First-principles data

formula, space group, experiment, method, result
lithium aluminum disulfide, #166, -, DFT (r2SCAN), density 2.56 g/cc; signed distance to the hull of all other phases (positive above) 71 meV per atom; E_coh 4.17 eV per atom
Tl3(BH4)Br2, #63, -, G0W0@r²SCAN (with r²SCAN's spin-orbit coupling added), calculated G0W0+SOC direct band gap 3.98 eV; calculated G₀W₀+SOC gap difference Eg(direct) − Eg(fundamental) 0.10 eV
As2O3Te2Cl8, #82, -, r²SCAN+rVV10, magnetic moment 0.0 Bohr magnetons per atom
potassium molybdate, #62, K2MoO4 (C2/m): volume = 18.21 Å³/atom (diffraction), DFT (r2SCAN), V/N 19 Å3/atom
Ca2GaSn, #38, -, DFT (r2SCAN), density 3.93 g/cc; signed distance to the hull of all other phases (positive above) 17 meV per atom; E_coh 3.25 eV per atom; density of states at the Fermi level 0.27 per eV per atom
Na2SbBr4, #139, -, r²SCAN+rVV10, density 3.92 g/cc; signed distance to the hull of all other phases (positive above) 127 meV per atom; E_coh 2.72 eV per atom; density of states at the Fermi level 0.14 per eV per atom
scandium fluoride, #127, -, DFT (r2SCAN), magnetic moment 0.0 Bohr magnetons per atom
Ag3F2, R32, -, DFT (r2SCAN), magnetic moment 0.0 Bohr magnetons per atom